Calculated properties

Task: estimate the r2SCAN result for orthorhombic Ca2ZrO4 (Pbam).
Answer: volume 13.2 Å^3/atom

Q: What does r2SCAN give for a random solid solution of YN0.733S0.267 (Fm-3m)?
A: The volume is 16.4 Å^3/atom.

Task: estimate the r2SCAN result for a random solid solution of Cu0.746Au0.254 (Fm-3m).
Answer: volume 13.1 Å^3/atom

Q: What does r2SCAN give for a random alloy of Sc5Si1.5Ga1.5 (P63/mcm)?
A: The volume is 20.3 Å^3/atom.

Q: What does r2SCAN give for monoclinic SrGa2Ge2O8 (P21/c)?
A: The volume is 14.8 Å^3/atom.
In experiments on SrGa2Ge2O8 (P21/c), the volume is 14.67 Å³/atom (diffraction).

Q: What does r2SCAN+rVV10 give for a random solid solution of Cd0.944Pb0.056Se (P63mc)?
A: The volume is 28.8 Å^3/atom.

Q: What does r2SCAN give for La6ZnGe2S14 (P3)?
A: The volume is 23.7 Å^3/atom.

Q: What does r2SCAN give for a random solid solution of HfMnAl (P63/mmc)?
A: The volume is 16.6 Å^3/atom.

Task: estimate the r2SCAN result for a random alloy of La0.5Mg0.5CoGe (P4/nmm).
Answer: volume 18.4 Å^3/atom

Task: estimate the r2SCAN+rVV10 result for a random solid solution of Mo0.639W0.361Se2 (P63/mmc).
Answer: volume 20.7 Å^3/atom

Task: estimate the r2SCAN+rVV10 result for a random alloy of Ti0.1Zr0.9S3 (P21/m).
Answer: volume 20.7 Å^3/atom

Task: estimate the r2SCAN result for hexagonal Ti (P6/mmm).
Answer: volume 17.1 Å^3/atom
In the lab, Ti (P63/mmc) shows a volume of 17.66 Å³/atom (diffraction).

Q: What does r2SCAN+U give for a random solid solution of YV0.75Al0.25O3 (Pnma)?
A: The volume is 11.0 Å^3/atom.

Task: estimate the r2SCAN+rVV10 result for monoclinic CsHg3Br7 (C2/m).
Answer: volume 32.4 Å^3/atom

Task: estimate the r2SCAN result for orthorhombic Ag2BiSbS4 (Imma).
Answer: volume 21.8 Å^3/atom

Task: estimate the r2SCAN+U result for a random solid solution of Sr2V0.625Ti0.375O4 (I4/mmm).
Answer: volume 13.4 Å^3/atom

Q: What does r2SCAN+U give for a random alloy of Ni2Si0.5Fe0.5O4 (Fd-3m)?
A: The volume is 9.7 Å^3/atom.

Q: What does r2SCAN give for hexagonal La2O2S?
A: The volume is 19.9 Å^3/atom.
Measurements on it find a volume of 19.70 Å³/atom (diffraction).

Q: What does r2SCAN give for rhombohedral Ca2La2Pd15 (R-3m)?
A: The volume is 18.0 Å^3/atom.

Q: What does r2SCAN give for β-MoO3 (P21/c)?
A: The volume is 13.6 Å^3/atom.
When MoO3 (Pnma) is measured, the volume is 12.69 Å³/atom (diffraction).

Q: What does r2SCAN give for a random solid solution of CuAl0.75Ga0.25S2 (I-42d)?
A: The volume is 18.4 Å^3/atom.

Task: estimate the r2SCAN result for triclinic ZnVO3 (P-1).
Answer: volume 10.6 Å^3/atom

Q: What does r2SCAN give for a random alloy of BeS0.108Se0.892 (F-43m)?
A: The volume is 16.9 Å^3/atom.

Q: What does r2SCAN+rVV10 give for rhombohedral AsP (R3m)?
A: The volume is 19.1 Å^3/atom.

Task: estimate the r2SCAN result for hexagonal Zr6ZnBi2 (P-62m).
Answer: volume 22.8 Å^3/atom

Task: estimate the r2SCAN result for orthorhombic Ga2GeO4 (Ama2).
Answer: volume 14.7 Å^3/atom

Q: What does r2SCAN give for a random solid solution of Cu0.625Ag0.375GaSe2 (I-42d)?
A: The volume is 22.9 Å^3/atom.

Q: What does r2SCAN give for monoclinic BaSr3In (P21/c)?
A: The volume is 49.5 Å^3/atom.

Q: What does r2SCAN give for monoclinic Zn(BF4)F (C2/c)?
A: The volume is 11.9 Å^3/atom.

Task: estimate the r2SCAN+U result for orthorhombic CuMnVO4 (Cmcm).
Answer: volume 11.6 Å^3/atom
In experiments on it, the volume is 11.67 Å³/atom (293 K, diffraction).

Task: estimate the r2SCAN result for a random alloy of Ti0.75Cr0.25Rh3 (Pm-3m).
Answer: volume 13.8 Å^3/atom

Task: estimate the r2SCAN+rVV10 result for monoclinic SbP2 (C2/m).
Answer: volume 24.7 Å^3/atom